Calculated properties

[r²SCAN] Zn2Pb5Se2Te5 (#160): cell volume per atom = 31.6 Å3/atom
[r²SCAN] ordered Hg0.5Cd0.5Se0.5Te0.5 (#31): cell volume per atom = 32.1 Å3/atom
[PET-OMAD-S (machine-learned potential)] Sn3Si6C (#44): cell volume per atom = 21.5 Å3/atom
[r2SCAN+rVV10] Co3ZrB2 (#191): cell volume per atom = 10.1 Å3/atom; vs lab value: volume = 10.39 Å³/atom (diffraction)